Simulation summary

2H-gallium monosulfide / HSE06+D3 / volume: 20.9 Å³/atom; vs observed: volume 21.57 Å³/atom (diffraction)
La3 Lu5 Pd4 (#25) / DFT (r2SCAN) / volume: 26.6 Å³/atom